First-principles data

Formula & Symmetry & Case & measured & Method & Remark & Result \\
\hline
Cu3Au-type PtNi₃ & - & - & - & DFT-PBEsol & - & density of states within about 0.2 eV of the Fermi level 1.628 states/eV per atom; mean Fermi velocity 2.543 10⁵ m/s; spin polarisation near the Fermi level -61.38 %; largest spin moment on one atom 0.680 μB; Drude plasma energy (mean over directions) 6.641 eV; resistivity times mean free path, ρλ (mean over directions) 4.464 10⁻¹⁶ Ω m² \\
ordered W₀.₅Mo₀.₅O₃ & - & sheet & - & DFT-PBE & doubtful & work function 7.90 eV \\
half-Heusler IrMnSb & F-43m & - & saturation moment per atom = 1.27 μB (C1_b half-Heusler) & WC & - & net moment 1.02 μB per atom \\
half-Heusler NiHfSi & - & biaxial ε∥ = +3%, (001) plane & - & DFT-r2SCAN & - & hole mass (harmonic mean over directions) 0.513 m_e \\
trigonal GeSi₁₁ & P3m1 & - & - & DFT-PBEsol & - & lattice constant a 3.855 Å; lattice constant c 18.88 Å; density 2.608 g/cm³; mean distance to the nearest neighbour 2.354 Å \\
LiPd2As & Fm-3m & - & - & DFT-PBE & - & lowest optical phonon at the zone centre (negative if imaginary) 101.6 cm⁻¹ \\
tetragonal YSc₂InN₄ (yttrium scandium indium nitride) & I4/mmm & - & - & DFT-r2SCAN & - & lattice constant a 4.673 Å; lattice constant c 9.267 Å; density 5.737 g/cm³; mean distance to the nearest neighbour 2.314 Å; shortest distance from In to its first shell of neighbours 2.307 Å; longest distance from In to its first shell of neighbours 2.337 Å \\
rhombohedral W₃Mo₃Co₇ intermetallic & R3m & - & - & DFT-PBEsol & - & volume 12.3 Å³ per atom \\
bcc Al & - & - & Al (Fm-3m): volume = 16.60 Å³/atom (diffraction) & PET-MAD-S 1.6 (machine-learned potential) & - & volume 16.2 Å³ per atom \\
bridgmanite (MgSiO3) & Pnma & -0.75% uniaxial strain along [100] & - & DFT-PBEsol & - & hole mass (harmonic mean over directions) 1.408 m_e; energy relative to the unstrained cell 0.706 meV/atom; uniaxial stress, positive in tension -3.433 GPa \\
η-Sn₄Au & Ccce & biaxial ε∥ = +0.8%, (010) plane & - & DFT-PBE & doubtful & energy relative to the unstrained cell 0.483 meV/atom \\
tetragonal Ru₂Co₃Ni₃ intermetallic & P-4m2 & constrained to the Fe₂Co₃Ni₃ lattice & - & PW91 & - & theoretical band gap 0.00 eV \\
tetragonal Ta₂Si (tantalum silicide) & I4/mcm & - & a = 6.157, c = 5.039 Å (Al2Cu type, tetragonal), density = 13.54 g/cm³ (tetragonal, X-ray density) & DFT-PBEsol & - & lattice constant a 6.141 Å; lattice constant c 5.038 Å; density 13.63 g/cm³; mean distance to the nearest neighbour 2.587 Å \\
Sc2InGaO6 & R3 & - & - & DFT (LDA) & - & theoretical band gap 3.69 eV \\
ordered Sn₀.₅Ge₀.₅S₂ & - & sheet, uniaxially strained in-plane by +1%, normal to a shortest lattice vector & - & MS2 & - & electron affinity 5.58 eV \\
SrAl2TaO6 & P4/mmm & at 2 GPa & - & PET-OMat-S (machine-learned potential) & - & volume 10.1 Å³ per atom \\
SnSSe & P-3m1 & +1% biaxial strain in the (0001) plane & unstrained SnSSe (CdI2 type (C6), P-3m1): a = 3.716 Å & PBE+D3(BJ) & - & lattice constant a 3.792 Å; lattice constant c 11.69 Å; density 5.243 g/cm³; mean distance to the nearest neighbour 2.652 Å; shortest distance from S to its first shell of neighbours 2.622 Å; longest distance from S to its first shell of neighbours 2.622 Å \\
tetragonal ScMn₄Al₈ intermetallic & I4/mmm & +0.5% strain applied along the [100] axis & - & WC & - & theoretical band gap 0.00 eV \\
monoclinic ZnMnSb₂O₇ & C2 & -1.6% strain applied along the [010] axis & - & DFT-r2SCAN & - & net moment 0.45 μB per atom \\
orthorhombic PbNi₂O₃ (lead nickel oxide) & Cmmm & pressure: 4 GPa & - & DFT-r2SCAN & - & lattice constant a 3.710 Å; lattice constant b 11.59 Å; lattice constant c 3.612 Å; density 7.967 g/cm³; mean distance to the nearest neighbour 1.987 Å; shortest distance from Ni to its first shell of neighbours 1.862 Å \\
tetragonal PtMn intermetallic & P4/mmm & [100]–[001] shear strain: +3% & unstrained PtMn (tetragonal, P4/mmm): ordered moment = 4.3 μB (for Mn, 290 K) & DFT (LDA) & - & density of states within about 0.4 eV of the Fermi level 0.670 states/eV per atom; largest spin moment on one atom 3.416 μB \\
SrIn2Si2 & I4/mmm & - & - & PET-OMat-S (machine-learned potential) & - & lowest optical phonon at the zone centre (negative if imaginary) 63.99 cm⁻¹ \\
tetragonal ordered Sn₀.₅Ge₀.₂₅Si₀.₂₅O₂ & I-4 & - & - & DFT-PBEsol & doubtful & hole mass (harmonic mean over directions) 8.770 m_e \\
rhombohedral Zr₂MoNb₂N₅ (zirconium molybdenum niobium nitride) & R3m & - & - & PET-OMAD-S (machine-learned potential) & - & elastic constant C11 374.7 GPa; elastic constant C12 163.5 GPa; elastic constant C13 281.2 GPa; elastic constant C33 218.7 GPa; elastic constant C44 159.8 GPa \\